{"compound": "rhombohedral thallium bismuth oxide (TlBiO₃)", "space_group": "R-3", "method": "r2SCAN", "volume [Å³/atom]": 19.3}
{"compound": "orthorhombic InAsO₃", "space_group": "Pnma", "method": "r2SCAN", "volume [Å³/atom]": 12.5}
{"compound": "Cd2GeSiP4", "space_group": "I-4", "method": "r2SCAN", "volume [Å³/atom]": 21.8}
{"compound": "monoclinic Fe₃Se₄ (triiron tetraselenide)", "space_group": "C2/m", "method": "r2SCAN", "volume [Å³/atom]": 20.6, "experiment": "volume 17.70 Å³/atom (diffraction)"}